Simulation summary

Th3P4-type La3S4 / rev-vdW-DF2 / total magnetic moment per atom 0.00 μ_B/atom
L21 Ru2HfSn / LAK / formation enthalpy -0.68 eV/atom
YbFe2O4 in R-3m / vdW-DF-cx / formation enthalpy -1.93 eV/atom
fluorite cadmium fluoride in Fm-3m, No. 225 / RPBE (remark: without LO-TO splitting) / ω_max(Γ) 268 cm⁻¹; vs lab value: highest zone-centre phonon 315 cm⁻¹ (300 K, Raman scattering)
scheelite-type calcium molybdate / r2SCAN+D4 / ε(0) 10.8; vs lab value: static permittivity 10.79
wolframite-type magnesium tungstate in P2/c, No. 13 / revPBE / polycrystalline shear modulus G 47.2 GPa / polycrystalline Young's modulus E 125 GPa / polycrystalline Poisson's ratio ν 0.327 / elastic modulus C11 198 GPa / elastic modulus C12 73.7 GPa / elastic modulus C13 83.2 GPa
stibnite-type bismuth sulfide, on the r2SCAN+rVV10 structure / r2SCAN+rVV10 with independent particles and r2SCAN+rVV10's gap, where absorption reaches 1 per μm / calculated optical band gap 1.82 eV; vs lab value: band gap 1.3 eV (orthorhombic)
orthorhombic LaPt in Cmcm, No. 63 / revPBE / formation enthalpy -1.18 eV/atom; vs lab value: formation enthalpy -199 kJ/mol (298 K, high temperature calorimetry)
chalcopyrite copper gallium sulfide / revPBE+D3, under hydrostatic pressure / bulk modulus 87 GPa; vs lab value: bulk modulus 96 GPa
orthorhombic PrPt in Pnma, No. 62 / LAK / a-axis lattice constant 7.529 Å / cell parameter along the b axis 4.720 Å / cell parameter along the c axis 5.845 Å
Magnéli phase V5O9 / HSEsol / local spin moment on V 1.49 μB
Ga4SnSe7 in Pc / HSE06 / calculated band gap 2.56 eV; vs lab value: band gap 2.55 eV
tetragonal yttrium orthovanadate in I4_1/amd, No. 141 / BLYP / volume per atom 14.0 Å3/atom; vs lab value: volume 13.28 Å³/atom (diffraction)
CsCl-type TmZn / r2SCAN, Reuss's bound at 300 K / bulk modulus 70 GPa; vs lab value: bulk modulus 70.7 GPa (300 K)
K2SiO3 in P21/c / AM05 (remark: it relaxed far from the starting structure) / volume per atom 17.4 Å3/atom; vs lab value: volume 16.80 Å³/atom (diffraction)
akimotoite (magnesium metasilicate) in R-3, No. 148 / rVV10 / a-axis lattice constant 4.799 Å / cell parameter along the c axis 13.700 Å; vs lab value: a = 4.728, c = 13.558 Å (single crystal, single-crystal X-ray diffraction)
cubic titanium carbide / LAK / polycrystalline shear modulus G 196 GPa / polycrystalline Young's modulus E 470 GPa / polycrystalline Poisson's ratio ν 0.200 / elastic modulus C11 534 GPa / elastic modulus C12 125 GPa / elastic modulus C13 125 GPa; vs lab value: shear modulus 183 GPa (polycrystal, 298 K), Young's modulus 430 GPa (298 K), Poisson's ratio 0.19, C11 500 GPa (cubic, single crystal, 298 K), C12 110 GPa (single crystal)
hexagonal AlTi4N3 in P6_3/mmc, No. 194 / r2SCAN / cohesive energy 6.22 eV/atom
orthorhombic CsCuZrS3 in Cmcm, No. 63, on the r2SCAN structure / HSE06 / calculated direct band gap 1.52 eV; vs lab value: band gap 1.42 eV (diffuse reflectance)
orthorhombic potassium trihydrogen selenite in Pbcn, No. 60 / HSEsol / calculated band gap 6.33 eV; vs lab value: optical gap 4.9 eV (single crystal, 298 K, approximate value, optical absorption edge)
FeSi-type manganese monosilicide / OFR2 / calculated band gap 0.00 eV; vs lab value: band gap 0 eV (a metal, no gap)
mullite-type PbAlO(BO3) / r2SCAN / polycrystalline shear modulus G 53.4 GPa / polycrystalline Young's modulus E 133 GPa / polycrystalline Poisson's ratio ν 0.245 / elastic modulus C11 87.7 GPa / elastic modulus C12 38.0 GPa / elastic modulus C13 84.5 GPa
rock-salt RbF in Fm-3m / MS2 / elastic modulus C33 60.2 GPa / elastic modulus C44 10.5 GPa / elastic modulus C66 10.5 GPa; vs lab value: C44 9.1 GPa (rock salt, single crystal)
cubic Ba4Ag3Ge20 in Pm-3n, No. 223 / rev-vdW-DF2 / formation enthalpy -0.29 eV/atom
CdI2-type TiCl2 in P-3m1 / vdW-DF2 (remark: it relaxed far from the starting structure) / local spin moment on Ti 1.42 μB
orthorhombic cesium tetrachlorocuprate in Pnma, No. 62 / BLYP / volume per atom 38.1 Å3/atom; vs lab value: volume 32.85 Å³/atom (diffraction)
zinc-blende copper(I) chloride in F-43m, No. 216, on the r2SCAN structure / r2SCAN with independent particles and HSE06's gap, at 589 nm / index of refraction 2.10 / linear birefringence 0.000; vs lab value: refractive index 1.996 (single crystal, at 535 nm, 298 K)
hexagonal GdAgGe in P-62m, No. 189 / HSE06 / volume per atom 21.3 Å3/atom; vs lab value: volume 20.92 Å³/atom (diffraction)
rhombohedral NaInSe2 in R-3m, No. 166 / revTPSS / a-axis lattice constant 3.986 Å / cell parameter along the c axis 21.046 Å; vs lab value: a = 3.972, c = 20.89 Å (powder, X-ray diffraction)
hexagonal DyCuGe in P6_3mc, No. 186 / r2SCAN / volume per atom 18.7 Å3/atom
orthorhombic palladium disulfide / r2SCAN+rVV10 / formation enthalpy -0.34 eV/atom; vs lab value: formation enthalpy -0.28 eV/atom (298 K, thermochemical tables)
orthorhombic perovskite lanthanum indate / rev-vdW-DF2 / volume per atom 14.2 Å3/atom; vs lab value: volume 13.97 Å³/atom (295 K, diffraction)